Computed values

ordered In$_{0.5}$Al$_{1.5}$O$_3$ in Cm
functional: r2SCAN+rVV10
remark: doubtful: it includes the strain energy of another functional's geometry
formation energy: -2.89 eV per atom

Al$_4$Cu$_2$Ni$_3$Pt in P3m1
functional: PBEsol
formation energy: -0.44 eV per atom

NbW$_2$CN$_2$ in P3m1
functional: r2SCAN
remark: doubtful: it includes the strain energy of another functional's geometry
formation energy: -0.54 eV per atom

magnesium titanate in C2/c
functional: PW91
remark: doubtful: it includes the strain energy of another functional's geometry
formation energy: -2.93 eV per atom
observed: MgTiO3 (geikelite, R-3): formation enthalpy = -1572.8 kJ/mol (298.15 K)

FeMn$_2$CGa in P4/mmm
functional: PBE
formation energy: -0.13 eV per atom

AuNiMn$_2$ in P4/mmm
functional: PET-OMat-S (machine-learned potential)
formation energy: -0.03 eV per atom

L11 CoPt in R-3m
functional: PET-OMat-S (machine-learned potential)
formation energy: -0.04 eV per atom
observed: CoPt (P4/mmm): formation enthalpy = -25 kJ/mol, or -0.13 eV/atom (thermochemical compilation)

B$_2$CS in P3m1
functional: PBE
remark: doubtful: it includes the strain energy of another functional's geometry
formation energy: -0.03 eV per atom